Calculated properties

Formula; Space group; Method; Remark; Volume [A^3/atom]; lab value
cubic PbBa3O5; P-43m; HSE06; -; 21.2; -
tetragonal NiNdSb2; P4/nmm; MACE-MPA-0 (machine-learned potential); -; 23.9; -
ZnBi2O4; C2/m; PBEsol; -; 14.8; -
PdAu3In3Sn3; P3m1; PET-OMat-S (machine-learned potential); -; 23.9; -
monoclinic Ga6Zn6Mn; C2/m; PBEsol; -; 15.3; -
triclinic SnIn5Sb3Te; P1; r2SCAN; -; 35.8; -
rhombohedral Zn3Ca2Sr2; R-3m; PBEsol; -; 29.5; -
Ti3V2C5; C2/m; WC; -; 9.5; -
cubic Sc4PN3; Pm-3m; PET-OMat-S (machine-learned potential); -; 13.5; -
hexagonal MnZr3Sc3Sb2; P-62m; r2SCAN; -; 22.6; -
rhombohedral CuNiBa2; R3m; PBEsol; -; 32.1; -
monoclinic Cu7Pt3; C2/m; MEAM (force field); -; 12.9; -
Hf4Ta4Te3Se; I4mm; rVV10; -; 23.2; -
tetragonal InAuHf; I4/mmm; PBEsol; -; 21.3; -
orthorhombic ordered Ba0.5Ca0.5Pb2; Pnma; HISS; -; 33.9; -
Mg2Pd3As2; C2/m; MACE-MPA-0 (machine-learned potential); doubtful: it relaxed to a cell whose proportions differ from the given one's by over 8%; 17.0; -
tetragonal silver indium sulfide; -; PET-MAD-S 1.6 (machine-learned potential); -; 24.6; volume = 24.16 Å³/atom (diffraction)
CdBr2; R-3m; HSE06+D3; -; 30.0; -
cubic Sn2Rh; Fm-3m; r2SCAN; -; 21.3; Sn2Rh (I4/mcm): volume = 19.25 Å³/atom (diffraction)
BaCa2Mg; P4mm; PBEsol; -; 39.9; -
trigonal LuLiSTe; P3m1; r2SCAN+D3(BJ)+SOC; -; 25.0; -
tetragonal Al4NiCuRh6; I4/mmm; r2SCAN; -; 13.0; -
W2Co3Ni3; R32; PBEsol; -; 11.5; -
monoclinic zinc molybdate; P2_1/c; PET-OMAD-S (machine-learned potential); -; 26.1; ZnMoO4 (P-1): volume = 14.27 Å³/atom (diffraction)
Li2PbS2Se; Cmc21; PET-OMAD-S (machine-learned potential); -; 23.6; -
rhombohedral NiPdPtFe; R3m; r2SCAN; -; 13.5; -
RbAgInCl6; C2; r2SCAN+D3(BJ)-ATM; -; 30.4; -
orthorhombic PtNi5Co10; Immm; PBEsol; -; 10.7; -
SrPdIn; P-62m; r2SCAN; -; 24.9; -
rhombohedral Al4NiPt2; R-3m; r2SCAN+rVV10; -; 14.7; -
TiVO4; C2221; r2SCAN; -; 11.2; -
tetragonal HfY4CN4; I4/m; GAM; -; 14.5; -